Simulation summary

Calculations on Hg3(SO4)S2 (space group Cmc2_1, no. 36) with r²SCAN+rVV10 yield a volume of 18.0 Å³ per atom.
Calculations on Ba2SrY2Cu2PtO10 (space group C2/m) with r²SCAN+U yield a volume of 14.0 Å³ per atom.
With DFT-r2SCAN, we obtain for Ba2O(O2) (space group C2/m, no. 12) a volume of 18.8 Å³ per atom.
With r²SCAN+rVV10, we obtain for Hf3MoAs6 (space group P-31m) a volume of 22.3 Å³ per atom.
Calculations on BaNi2HfO6 (space group Cm, no. 8) with r²SCAN+U yield a volume of 12.2 Å³ per atom.
With r²SCAN+rVV10, we obtain for Y2TiO3(O2)2 (space group Immm, no. 71) a volume of 12.4 Å³ per atom.
With r²SCAN+U, we obtain for Fe2MoO6 (space group Cmc2_1, no. 36) a volume of 14.8 Å³ per atom.
Calculations on RuPoBr6 (space group R3, no. 146) with r²SCAN+rVV10 yield a volume of 30.3 Å³ per atom.
Calculations on Nb3In6Si (space group P-6m2) with DFT-r2SCAN yield a volume of 20.9 Å³ per atom.
With DFT-r2SCAN, we obtain for Th2OsAl3 (space group P6_3/mmc, no. 194) a volume of 20.3 Å³ per atom.
Calculations on Ga4As3N (space group P-43m, no. 215) with DFT-r2SCAN yield a volume of 19.4 Å³ per atom.
Calculations on Ge2SiP4 (space group Pnnm, no. 58) with r²SCAN+rVV10 yield a volume of 22.1 Å³ per atom.
Calculations on SiB20P20 (space group P1) with DFT-r2SCAN yield a volume of 11.8 Å³ per atom.
Calculations on manganic oxide (space group C2/c, no. 15) with r²SCAN+U yield a volume of 10.3 Å³ per atom. Measurements on Mn2O3 (Ia-3) find a volume of 10.48 Å³/atom (diffraction).
Calculations on Bi2O3 (space group P31) (no spin) with DFT-r2SCAN yield a volume of 17.4 Å³ per atom. In experiments on Bi2O3 (P-421c), the volume is 16.88 Å³/atom (diffraction).
Calculations on Ga4Al2Te3S3 (space group Cm, no. 8) with r²SCAN+rVV10 yield a volume of 27.0 Å³ per atom.